[rev-vdW-DF2] H2PtO2 (#164), lattice fixed to that of H2NiO2: minimum optical phonon frequency ω_min at the Γ point (imaginary modes negative) = -232.2 cm-1
[MACE-MPA-0 (machine-learned potential)] Li2Si (#166), ε_[0001] = -2%, uniaxial: strain energy = 2.265 meV/atom, uniaxial stress (+ tensile, − compressive) = -2.154 GPa
[GFN1-xTB (tight binding)] WMoS2Se2 (#156), at 1.5 GPa: electron band mass = 1.14 mₑ
[PBE] Heusler MnCo2Ga (#225): average DOS within approximately ±0.2 eV of the Fermi level = 0.589 states/eV per atom, mean Fermi speed = 1.936 10⁵ m/s, spin polarization P close to the Fermi level = 68.08 %, largest atomic spin magnetic moment = 2.662 Bohr magnetons [lab value: ordered moment 3 μB (L21, for Mn)]
[CHGNet 0.3.0 (machine-learned potential)] NiCu3 (#166): V/N = 12 Å³ per atom
[PBE] NaLaZr2O6 (#121), +3% (001) biaxial strain: strain perpendicular to the (001) plane = -1.624 %
[PBE] Ruddlesden-Popper Ba3Zr2S7 (#139), -2.4% (001) biaxial strain: strain energy = 14.07 meV/atom, direction-averaged in-plane stress σ_ip (positive for tension) = -3.675 GPa
[PBE] orthorhombic nickel germanide (#62), at 3 GPa: lattice parameter along the a axis = 5.369 Å, lattice constant b = 3.458 Å, c lattice constant = 5.794 Å, ρ = 8.109 g/cc, average distance from each atom to its closest neighbor = 2.343 Å, shortest Ni–X distance (X in the first shell) = 2.343 Å [lab value: NiGe (Pnma): a = 5.381, b = 3.428, c = 5.811 Å (on the paper's own axes)]